{"compound": "cubic Al6La", "space_group": "Pm-3m", "method": "PBEsol", "average volume per atom [Å³ per atom]": 31.2}
{"compound": "hexagonal Au5Sr", "space_group": "P6/mmm", "method": "PET-OMAD-S (machine-learned potential)", "average volume per atom [Å³ per atom]": 20.6, "experiment": "volume 21.10 Å³/atom (diffraction)"}